Computed values

At the PBEsol level, Fr3NaBrCl3 [Amm2] shows an average electron effective mass of 0.35 m₀.
According to Tersoff (force field), GeSi5 [No. 156] (+2.4% strain along [11-20], no Poisson relaxation) has an E_strained − E_unstrained of 6.136 meV per atom and a σ (uniaxial, tension positive) of 3.959 GPa.
At the r2SCAN level, BiSc2LiO6 [No. 146] ((0001) in-plane biaxial strain of -2.25%, no out-of-plane cell relaxation) shows an average electron effective mass of 0.79 m₀.
According to HSE06+D3(BJ), Au2SnCl8 [No. 2] has a calculated electronic band gap of 1.3 eV.
When SiO2 (P3221) is measured, the volume is 12.56 Å³/atom (298 K, diffraction). According to MACE-MPA-0 (machine-learned potential), SiO2 [No. 182] has a V/N of 16 Å^3/atom.
According to HSE06, ZnCdCa2O2S2 [No. 156] has a calculated electronic band gap of 3.1 eV.
According to LDA, AlAuAg [No. 65] (remark: doubtful: it includes the strain energy of another functional's geometry) has a relative energy E_rel (reference: Fmm2 ordering) of 14.35 meV per atom.
According to PET-OMAD-S (machine-learned potential), Al7N3P3As [Imm2] has a formation enthalpy of -0.7 eV/atom.